Compound; Symmetry; System; Method; Result; experiment
trigonal In-Sn compound In4Sn; P-3m1; -; r2SCAN+rVV10; E_form 0.04 eV per atom; -
Li2CdPd2O4; C2/m; -; r²SCAN; cell volume per atom 11.4 Å^3/atom; -
orthorhombic TiSrBaGeO6; Pmmm; -; r2SCAN+rVV10; E_form -3.00 eV per atom; -
orthorhombic SnCs2I2Cl2; Fmm2; -; r2SCAN+rVV10; magnetic moment 0.00 μ_B/atom; -
rhombohedral yttrium bismuth telluride (YBiTe3); R3m; -; r²SCAN; E_form -0.96 eV per atom; -
monoclinic actinium cobalt iron oxide (Ac2CoFeO6); C2/m; -; r2SCAN+U; cell volume per atom 12.4 Å^3/atom; -
tetragonal rubidium lithium actinium fluoride (RbLi2AcF6); P4/mmm; temperature: 300; PET-MAD, anharmonic (SCPH), on a structure that the potential relaxed and DFT didn't; "static ω_min in the supercell (SCPH, ML potential, T = 300 K) -36 cm^-1; static frequency of the softest cell-doubling mode at 300 K (SCPH, machine-learned potential) -36 cm^-1; static SCPH frequency of the lowest zone-center optical mode (when polar) at 300 K using an MLIP 68 cm^-1; degree of anharmonicity σ at 300 K from SCPH with a machine-learning potential 0.36"; -
parkerite-type Bi2Ni3S2; -; -; r²SCAN; E_form -0.32 eV per atom; -
tetragonal Li-Pt-Hg compound LiPt2Hg; P4/mmm; -; PBEsol; cell volume per atom 15.3 Å^3/atom; -
orthorhombic bismuth fluoride (BiF4); Cmcm; -; r2SCAN+rVV10; "ρ 6.58 g/cm3; cohesive energy per atom 3.35 eV per atom; density of states at the Fermi energy 0.362 per eV per atom"; -
K2Au; I4/mmm; -; PBE; E_form -0.20 eV per atom; -
monoclinic LaKGeSe4; P21; -; r2SCAN+rVV10; "ρ 4.57 g/cm3; energy above the convex hull of competing phases -25 meV/atom; cohesive energy per atom 4.24 eV per atom"; -
trigonal sodium calcium scandium fluoride (NaCaScF6); P3; spin polarization neglected; r²SCAN; cell volume per atom 11.2 Å^3/atom; -
1H-CaAlSi; P-6m2; -; r2SCAN+rVV10, from the Fermi surface; ⟨ħω_p⟩ 4.36 eV; -
orthorhombic NiLi3NCl; Imm2; -; PET-OMat, harmonic (on a structure that the potential relaxed and DFT didn't); "lowest zone-center optical phonon frequency (MLIP, imaginary shown as negative) 82 cm^-1; MLIP highest zone-center phonon frequency without the non-analytical correction 911 cm^-1; lowest cell-doubling zone-boundary phonon frequency (MLIP, imaginary modes shown as negative) 32 cm^-1; frequency of the most unstable phonon mode with a machine-learned interatomic potential (negative, or 0 if all modes are stable) 0 cm^-1; upper limit of the phonon spectrum predicted by an ML potential 938 cm^-1; average vibrational frequency calculated with a machine-learned force field 312 cm^-1"; -
orthorhombic BiSI; Pmmn; -; r2SCAN+D4; "ρ 5.64 g/cm3; energy above the convex hull of competing phases 37 meV/atom"; BiSI (paraelectric phase I, Pnma): density = 6.75 g/cm³ (X-ray density)
cubic PtGeS; P213; -; r²SCAN; "high-frequency dielectric constant 16.75; lowest Γ-point optical vibrational wavenumber 111 cm^-1; highest zone-centre vibrational frequency including the LO shift 355 cm^-1; reciprocal effective permittivity for polarons (1/ε∞ − 1/ε0) 0.0142"; -
TlAgTe; Pnma; -; r²SCAN; "high-frequency dielectric constant 14.74; lowest Γ-point optical vibrational wavenumber 22 cm^-1; highest zone-centre vibrational frequency including the LO shift 128 cm^-1; mean wavenumber of the polar vibrational modes 42 cm^-1"; -
Ruddlesden-Popper PbBa2O4; -; -; HSE06; theoretical energy gap 2.45 eV; band gap = 1.45 eV (powder, diffuse reflectance)
CsXeF7; P213; -; HSE06; "theoretical smallest valence-to-conduction band separation at the same k-point 4.90 eV; theoretical band gap with SOC 4.33 eV"; -
tetragonal silver gallium selenide (AgGaSe2); P-4m2; -; HSE06; cell volume per atom 25.1 Å^3/atom; AgGaSe2 (I-42d): volume = 24.26 Å³/atom (diffraction)
monoclinic RbB5C; Pm; gap: G0W0, wavelength: 1550, thickness: 500; an independent-particle absorption spectrum (r2SCAN, shifted to G0W0's gap); "theoretical absorption onset relative to the band gap 1.08 eV; index of refraction at 1550 nm 2.42; Δn at 1550 nm 0.023"; -
monoclinic sodium hafnium selenide (Na2HfSe3); C2/m; -; r2SCAN+rVV10; "lowest Γ-point optical vibrational wavenumber 56 cm^-1; highest zone-centre vibrational frequency including the LO shift 246 cm^-1"; -
MgRh2Ge; Fm-3m; -; r²SCAN; E_form -0.64 eV per atom; -
rhombohedral Na3SbS3; R3m; -; r²SCAN; "ρ 2.61 g/cm3; energy above the convex hull of competing phases 38 meV/atom; cohesive energy per atom 3.10 eV per atom"; -
monoclinic GeClF; P21; -; r2SCAN+rVV10; magnetic moment 0.00 μ_B/atom; -
tetragonal Th-Au-Al compound ThAu2Al2; I4/mmm; -; PBEsol; cell volume per atom 20.0 Å^3/atom; -
triclinic thallium gallium vanadium selenide (TlGa2VSe6); P1; -; r2SCAN+rVV10; cell volume per atom 26.4 Å^3/atom; -
lithium niobite (NbLiO2); -; -; rev-vdW-DF2; cell volume per atom 9.6 Å^3/atom; volume = 9.66 Å³/atom (diffraction)
orthorhombic magnesium platinum silicide (MgPtSi); Pnma; -; PBE; E_form -0.73 eV per atom; -
L12 LaSn3; Pm-3m; -; r²SCAN; "intraband plasma energy at the r2SCAN level 7.21 eV; ρ(300 K) for 8 nm × 8 nm wire from r2SCAN 39.3 micro-ohm cm; resistivity due to phonon scattering at 77 K, calculated with Ziman's formula 6.01 micro-ohm cm; r2SCAN phonon-limited TCR at 300 K 0.34 % per K; r2SCAN Drude scattering time τ at 300 K 3.5 fs; ρ_max/ρ_min over crystal directions in r2SCAN 1"; -
monoclinic PbHSCl; C2/m; -; r2SCAN+rVV10; "ρ 5.16 g/cm3; energy above the convex hull of competing phases 26 meV/atom; cohesive energy per atom 3.21 eV per atom"; -